[the study of doping limits (r²SCAN, against HSE06's band edges)] NaAgAuTaO4 (P2/c, no. 13): p-type doping limit relative to the valence band maximum = -0.54 eV, n-type doping limit (E_CBM − E_F) = 1.08 eV
[r2SCAN] CaHf2N2 (C2/m, no. 12): theoretical VBM–CBM gap = 0.00 eV
[r2SCAN] Pd4Ag4Au (I4/mmm, no. 139): magnetization M = 0.00 μB per atom
[r2SCAN] MgZn2WO6 (R3, no. 146): formation energy from the elements = -2.19 eV per atom
[r2SCAN] FePd3 (I4/mmm): B_0 = 184 GPa [observed: FePd3 (atomically ordered cubic (Cu3Au type), Pm-3m): bulk modulus 183 GPa (high-pressure powder neutron diffraction)]
[PBEsol] BaLaAlTiO6 (P4bm, no. 100): magnetization M = 0.00 μB per atom
[B3LYP] Sr15LuCu31PdO32 (Pm, no. 6): formation energy from the elements = -1.64 eV per atom
[r2SCAN] Cu2ZnGe5P8 (C2): V/N = 19.3 Å³ per atom